Calculated properties

Compound  Symmetry  measured  Functional  Remark  ΔHf [eV atom⁻¹]
BaLa₂Co intermetallic  R3̄m, #166  -  vdW-DF2  doubtful: it includes the strain energy of another functional's geometry  -0.1
Cd4ZnSTe4  Imm2  -  PET-MAD-S 1.6 (machine-learned potential)  -  -0.6
BiIn₆Sb₂Se₃  C2/m, #12  -  PET-MAD-S 1.6 (machine-learned potential)  -  -0.3
potassium tantalum oxide  R3̄, #148  KTaO3 (perovskite, Pm-3m): formation enthalpy -1408 kJ/mol (powder, calorimetry)  PBEsol  -  -2.7
Pb₃SSn₂Te₄  R3m, #160  -  LDA  doubtful: it includes the strain energy of another functional's geometry  -0.4
TaMo₂MnRu₂ intermetallic  I4/mmm, #139  -  r2SCAN  -  0.1
lithium strontium selenide Li₂SrSe₂  P3̄m1, #164  -  MACE-MPA-0 (machine-learned potential)  -  -1.6
strontium lanthanum vanadium oxide SrLaVO₄  Cmcm, #63  -  HSE06  doubtful: it includes the strain energy of another functional's geometry  -3.1